* breithauptite (NiSb) (P63/mmc), -3% uniaxial strain along [0001]: DFT-PBEsol length of lattice vector a 3.953 Å, c 4.920 Å, calculated density 9.002 g/cm^3, mean nearest-neighbour distance 2.526 Å, minimum first-shell coordination distance d_min of Sb 2.593 Å, largest Sb–ligand distance in the first coordination shell 2.593 Å [observed: unstrained NiSb (NiAs type, P63/mmc): a = 3.93, c = 5.12 Å; unstrained NiSb (breithauptite, P63/mmc): density 8.74 g/cm³ (X-ray density)]
* 2H-SnS2 (P-3m1), +1% biaxial strain in the (0001) plane: PBE+D3(BJ) length of lattice vector a 3.705 Å, c 5.748 Å, calculated density 4.444 g/cm^3, mean nearest-neighbour distance 2.593 Å, minimum first-shell coordination distance d_min of Sn 2.593 Å, largest Sn–ligand distance in the first coordination shell 2.593 Å [observed: unstrained SnS2 (berndtite (beta), P-3m1): density 4.46 g/cm³; unstrained SnS2 (berndtite C6, P-3m1): a = 3.639, c = 5.868 Å]
* half-Heusler TiNiSi, 5 GPa: DFT-PBEsol length of lattice vector a 5.465 Å, calculated density 5.480 g/cm^3, mean nearest-neighbour distance 2.366 Å, minimum first-shell coordination distance d_min of Ti 2.366 Å, largest Ti–ligand distance in the first coordination shell 2.366 Å, volumetric change -2.715 %
* GaAlAs₂ (P3m1), 8 GPa: DFT-PBEsol length of lattice vector a 3.888 Å, c 6.411 Å, calculated density 4.877 g/cm^3, mean nearest-neighbour distance 2.387 Å, minimum first-shell coordination distance d_min of Ga 2.392 Å, largest Ga–ligand distance in the first coordination shell 2.396 Å
* TiP-type ZrAs (P63/mmc), at 16 GPa: DFT-r2SCAN length of lattice vector a 3.683 Å, c 12.58 Å, calculated density 7.467 g/cm^3, mean nearest-neighbour distance 2.616 Å, minimum first-shell coordination distance d_min of As 2.586 Å, largest As–ligand distance in the first coordination shell 2.706 Å [observed: ZrAs (P63/mmc) at ambient pressure: a = 3.805 Å (powder X-ray diffraction)]
* NaCl-type LaP: DFT-r2SCAN length of lattice vector a 6.071 Å, calculated density 5.042 g/cm^3, mean nearest-neighbour distance 3.036 Å [observed: a = 6.01 Å (rock-salt), density 5.18 g/cm³ (cubic)]
* orthorhombic FeS₂: DFT-PBEsol length of lattice vector a 4.370 Å, lattice parameter b 5.338 Å, c 3.347 Å, calculated density 5.103 g/cm^3, mean nearest-neighbour distance 2.195 Å, mean interatomic distance between sulfur and its 4 nearest neighbouring atoms 2.216 Å [observed: a = 4.445, b = 5.425, c = 3.386 Å (diffraction, on the paper's own axes), density 4.87 g/cm³ (orthorhombic)]
* B3 BeSe: DFT-PBEsol length of lattice vector a 5.123 Å, calculated density 4.345 g/cm^3, mean nearest-neighbour distance 2.219 Å [observed: a = 5.11 Å (zincblende), density 4.315 g/cm³ (sphalerite)]
* zinc-blende AlP (F-43m), at 1.5 GPa: DFT-PBEsol length of lattice vector a 5.439 Å, calculated density 2.393 g/cm^3, mean nearest-neighbour distance 2.355 Å, minimum first-shell coordination distance d_min of P 2.355 Å, largest P–ligand distance in the first coordination shell 2.355 Å, volumetric change -1.659 % [observed: AlP (cubic, F-43m) at ambient pressure: density 2.4 g/cm³ (300 K); AlP (sphalerite, F-43m) at ambient pressure: a = 5.451 Å (298 K)]
* wurtzite CdS (P6₃mc), 3 GPa: DFT-PBEsol length of lattice vector a 4.069 Å, c 6.627 Å, calculated density 5.050 g/cm^3, mean nearest-neighbour distance 2.488 Å, minimum first-shell coordination distance d_min of S 2.488 Å, largest S–ligand distance in the first coordination shell 2.493 Å [observed: CdS (P63mc) at ambient pressure: density 4.84 g/cm³ (300 K); CdS (wurtzite, P63mc) at ambient pressure: a = 4.137 Å (300 K)]
* TaRu₂Al (P4/mmm): DFT-PBEsol length of lattice vector a 3.085 Å, c 6.042 Å, calculated density 11.85 g/cm^3, mean nearest-neighbour distance 2.645 Å
* GeSi3 (P-4m2): DFT-r2SCAN length of lattice vector a 3.884 Å, c 5.485 Å, calculated density 3.149 g/cm^3, mean nearest-neighbour distance 2.369 Å, minimum first-shell coordination distance d_min of Ge 2.393 Å, largest Ge–ligand distance in the first coordination shell 2.393 Å
* alpha-Ti, 12 GPa: DFT-PBEsol length of lattice vector a 2.817 Å, c 4.464 Å, calculated density 5.183 g/cm^3, mean nearest-neighbour distance 2.762 Å, minimum first-shell coordination distance d_min of Ti 2.762 Å, largest Ti–ligand distance in the first coordination shell 2.817 Å [observed: Ti (hcp, P63/mmc) at ambient pressure: a = 2.95, c = 4.68 Å (298 K); Ti (α, hcp, P63/mmc) at ambient pressure: density 4.51 g/cm³ (293 K)]
* SnSi₃ (P3m1), (0001) plane strained biaxially by -2%: DFT-r2SCAN length of lattice vector a 3.945 Å, c 6.732 Å, calculated density 3.715 g/cm^3, mean nearest-neighbour distance 2.402 Å, minimum first-shell coordination distance d_min of Si 2.354 Å, largest Si–ligand distance in the first coordination shell 2.598 Å
* rock-salt BaTe: DFT-PBEsol length of lattice vector a 6.949 Å, calculated density 5.244 g/cm^3, mean nearest-neighbour distance 3.474 Å, minimum first-shell coordination distance d_min of Te 3.474 Å, largest Te–ligand distance in the first coordination shell 3.474 Å [observed: a = 7 Å (cF8), density 5.13 g/cm³ (298 K)]
* LiCu₂Ge (Fm-3m): DFT-PBEsol length of lattice vector a 5.812 Å, calculated density 6.992 g/cm^3, mean nearest-neighbour distance 2.517 Å [observed: a = 5.892 Å (diffraction)]
* B19 WIr (Pmma), (001) plane strained biaxially by +0.75%: DFT-PBEsol length of lattice vector a 4.474 Å, lattice parameter b 2.777 Å, c 4.785 Å, calculated density 21.01 g/cm^3, mean nearest-neighbour distance 2.729 Å, minimum first-shell coordination distance d_min of W 2.729 Å [observed: WIr (Pmma): a = 4.452, b = 2.76, c = 4.811 Å (on the paper's own axes)]
* TaSiC₂ (P3m1): DFT-r2SCAN length of lattice vector a 3.208 Å, c 5.518 Å, calculated density 7.868 g/cm^3, mean nearest-neighbour distance 1.959 Å
* rhombohedral LaAlO₃, (0001) plane strained biaxially by -0.5%: DFT-PBEsol length of lattice vector a 5.333 Å, c 13.09 Å, calculated density 6.609 g/cm^3, mean nearest-neighbour distance 2.013 Å, minimum first-shell coordination distance d_min of Al 1.896 Å, largest Al–ligand distance in the first coordination shell 1.896 Å [observed: unstrained LaAlO3 (rhombohedral perovskite, R-3c): a = 3.791 Å (pseudocubic cell), density 6.51 g/cm³]
* rutile-type SiO₂: DFT-PBEsol length of lattice vector a 4.197 Å, c 2.679 Å, calculated density 4.228 g/cm^3, mean nearest-neighbour distance 1.766 Å, mean interatomic distance between silicon and its 6 nearest neighbouring atoms 1.783 Å [observed: a = 4.179, c = 2.665 Å (stishovite, 298 K, X-ray diffraction), density 4.28 g/cm³ (stishovite, calculated from X-ray cell)]
* Ge₂STe (R3m), (0001) plane strained biaxially by -0.75%: rev-vdW-DF2 length of lattice vector a 3.982 Å, c 20.70 Å, calculated density 5.345 g/cm^3, mean nearest-neighbour distance 2.695 Å, minimum first-shell coordination distance d_min of S 2.591 Å, largest S–ligand distance in the first coordination shell 2.591 Å
* B2 IrAl, 10 GPa: DFT-PBEsol length of lattice vector a 2.954 Å, calculated density 14.12 g/cm^3, mean nearest-neighbour distance 2.558 Å, minimum first-shell coordination distance d_min of Ir 2.558 Å, largest Ir–ligand distance in the first coordination shell 2.558 Å, volumetric change -3.624 % [observed: IrAl (B2, Pm-3m) at ambient pressure: a = 2.987 Å (Ir-rich, nominal 49 at.% Al, powder metallurgy alloy, XRD); IrAl (Pm-3m) at ambient pressure: density 13.709 g/cm³ (X-ray)]
* TiMoC (I4₁md): DFT-PBEsol length of lattice vector a 4.219 Å, c 8.507 Å, calculated density 6.836 g/cm^3, mean nearest-neighbour distance 2.032 Å
* ZnSiN₂ (R3m), (0001) plane strained biaxially by -1.5%: PBE+D3(BJ) length of lattice vector a 3.012 Å, c 15.71 Å, calculated density 4.904 g/cm^3, mean nearest-neighbour distance 1.771 Å, minimum first-shell coordination distance d_min of Si 1.646 Å, largest Si–ligand distance in the first coordination shell 1.646 Å
* MgGeN₂ (R-3m): DFT-PBEsol length of lattice vector a 2.965 Å, c 14.93 Å, calculated density 5.476 g/cm^3, mean nearest-neighbour distance 2.080 Å, minimum first-shell coordination distance d_min of Ge 2.040 Å, largest Ge–ligand distance in the first coordination shell 2.040 Å [observed: MgGeN2 (Pna21): density 4.41 g/cm³ (X-ray density, X-ray powder diffraction)]
* hexagonal TiB₂, (0001) plane strained biaxially by -3%: DFT-PBEsol length of lattice vector a 2.927 Å, c 3.231 Å, calculated density 4.814 g/cm^3, mean nearest-neighbour distance 1.906 Å, minimum first-shell coordination distance d_min of B 1.690 Å, largest B–ligand distance in the first coordination shell 1.690 Å [observed: unstrained TiB2 (P6/mmm): a = 3.03, c = 3.23 Å, density 4.5 g/cm³ (whisker)]
* Ge₃Si (P3m1), (0001) plane strained biaxially by -4.5%: DFT-r2SCAN length of lattice vector a 3.771 Å, c 6.611 Å, calculated density 5.018 g/cm^3, mean nearest-neighbour distance 2.351 Å, minimum first-shell coordination distance d_min of Ge 2.338 Å, largest Ge–ligand distance in the first coordination shell 2.443 Å
* HfZr3N4 (P4/mmm): DFT-PBEsol length of lattice vector a 3.212 Å, c 9.073 Å, calculated density 9.018 g/cm^3, mean nearest-neighbour distance 2.256 Å
* zinc-blende BN, 2 GPa: DFT-PBEsol length of lattice vector a 3.601 Å, calculated density 3.530 g/cm^3, mean nearest-neighbour distance 1.559 Å, minimum first-shell coordination distance d_min of B 1.559 Å, largest B–ligand distance in the first coordination shell 1.559 Å, volumetric change -0.513 % [observed: BN (cubic (fcc), F-43m) at ambient pressure: a = 3.615 Å; BN (cubic (β), F-43m) at ambient pressure: density 3480 kg/m³]
* NaNCO (R3m): DFT-r2SCAN length of lattice vector a 3.561 Å, c 15.07 Å, calculated density 1.957 g/cm^3, mean nearest-neighbour distance 1.504 Å [observed: a = 3.576, c = 15.1 Å, density 1.937 g/cm³ (F5_1 type)]
* Pb₃CdS₄ (R-3m): DFT-PBEsol length of lattice vector a 4.087 Å, c 39.97 Å, calculated density 7.428 g/cm^3, mean nearest-neighbour distance 2.864 Å
* 4H-Ag (P63/mmc), -4.5% biaxial strain in the (0001) plane: DFT-PBEsol length of lattice vector a 2.725 Å, c 9.764 Å, calculated density 11.41 g/cm^3, mean nearest-neighbour distance 2.725 Å, minimum first-shell coordination distance d_min of Ag 2.725 Å, largest Ag–ligand distance in the first coordination shell 2.904 Å [observed: unstrained Ag (P63/mmc): a = 2.886, c = 10 Å (diffraction); unstrained Ag (phase not stated): density 10.5 g/cm³ (293 K, cubic)]